B2 RhZn: theory against experiment

Lattice constant a
- calculated, GGA-PBEsol: 2.975 Å
- calculated, r²SCAN: 2.985 Å
- measured: 3.009 Å (X-ray diffraction)